First-principles data

## chalcopyrite ZnGeAs2 (I-42d)
r²SCANh results
formation energy: -0.24 eV per atom
lab value: formation enthalpy = -73.2 kJ/mol, or -0.19 eV/atom

## zircon-type yttrium phosphate
GGA-PBE results
volume: 12.3 Å³ per atom
lab value: volume = 11.87 Å³/atom (diffraction)

## AlB2-type zirconium diboride (P6/mmm, #191)
r²SCAN-L results
volume: 10.3 Å³ per atom
lab value: volume = 10.18 Å³/atom (diffraction)

## 6H-perovskite Ba₃MgSb₂O₉
PBE+D3 results
remark: of the electrons alone, at long wavelengths
refractive index: 2.00
birefringence: 0.0364

## BeAl2O4 (Pnma)
r²SCAN, at 300 K with vibrations results
volume: 8.2 Å³ per atom
lab value: volume = 8.14 Å³/atom (diffraction)

## orthorhombic platinum monogermanide
rVV10 results
lattice constant a: 5.918 Å
lattice constant b: 3.794 Å
lattice constant c: 6.253 Å
lab value: a = 5.75, b = 3.72, c = 6.11 Å (powder, X-ray diffraction, on the paper's own axes)

## Ba₂BiFeS₅ (Pnma, #62)
r²SCANh results
lattice constant a: 12.221 Å
lattice constant b: 8.920 Å
lattice constant c: 8.986 Å
lab value: a = 12.121, b = 8.913, c = 8.837 Å (293 K, diffraction, on the paper's own axes)

## reedmergnerite (NaSi₃BO₈)
SCAN results
lattice constant a: 6.805 Å
lattice constant b: 7.168 Å
lattice constant c: 7.418 Å
cell angle α: 115.46 degrees
cell angle β: 100.65 degrees
cell angle γ: 107.05 degrees
lab value: a = 7.839, b = 12.373, c = 6.807 Å (triclinic feldspar, B ordered in T1o, single crystal, 300 K, C-1 setting, single-crystal X-ray diffraction, on the paper's own axes)

## anosovite-type tantalum(V) nitride
HSEsol results
volume: 12.5 Å³ per atom
lab value: volume = 12.82 Å³/atom (diffraction)

## triclinic silver dimolybdate
r²SCANh results
static dielectric constant: 15.7
lab value: static permittivity = 13.3 (ceramic, microwave frequency, sintered at 460 °C)

## boron carbide (Cm, #8)
revPBE results
static dielectric constant: 8.2
lab value: B4C (rhombohedral, R-3m): static permittivity = 10

## CsSc(SeO₃)₂ (Pnma, #62)
HSE06 results
lattice constant a: 17.896 Å
lattice constant b: 5.622 Å
lattice constant c: 7.135 Å
lab value: a = 17.48, b = 5.604, c = 6.992 Å (298 K, diffraction, on the paper's own axes)

## rock-salt KBr (Fm-3m)
B3LYP results
TO phonon at Γ: 99.1 cm⁻¹
lab value: zone-centre TO phonon = 113 cm⁻¹ (rock-salt, single crystal, from assignment of second-order Raman spectra)

## rock-salt chromium nitride, geometry optimized with r2SCAN
HLE17 results
computed least direct gap: 0.64 eV

## Hg₇InS₆Cl₅ (P1̄, #2)
vdW-DF-cx results
formation energy: -0.51 eV per atom

## cotunnite-type calcium hydride (Pnma, #62)
HSE06 results
computed band gap: 4.04 eV

## potassium hexaboride (Pm3̄m, #221)
GGA-PBE results
lattice constant a: 4.223 Å
lab value: a = 4.232 Å (CaB6 type, 300 K, X-ray diffraction)

## alpha-InCl (P213)
MS2 results
computed band gap: 2.23 eV

## O3-lithium cobalt oxide
r²SCAN+U, Reuss's bound at 300 K results
bulk modulus: 148 GPa
lab value: bulk modulus = 141 GPa (layered rhombohedral (O3), powder, 300 K, high-pressure synchrotron XRD)

## AlI3 (P21/c)
r²SCANh results
computed least direct gap: 4.28 eV

## calcium metavanadate (C2/m, #12)
vdW-DF3-opt2 results
lattice constant a: 9.911 Å
lattice constant b: 3.637 Å
lattice constant c: 7.132 Å
cell angle β: 104.56 degrees
lab value: a = 10.063, b = 3.674, c = 7.04 Å (powder, synchrotron X-ray diffraction, on the paper's own axes)

## Ba(IO₃)₂·H₂O (C2/c, #15)
HSE06 results
volume: 15.4 Å³ per atom
lab value: volume = 14.91 Å³/atom (diffraction)

## aluminum bromide (P2₁/c, #14)
MS2 results
remark: it relaxed far from the starting structure
formation energy: -1.16 eV per atom
lab value: formation enthalpy = -527.2 kJ/mol (298.15 K, evaluated thermochemical table)

## cubic perovskite barium zirconate
vdW-DF-cx results
computed band gap: 3.23 eV
lab value: band gap = 5.3 eV (cubic perovskite)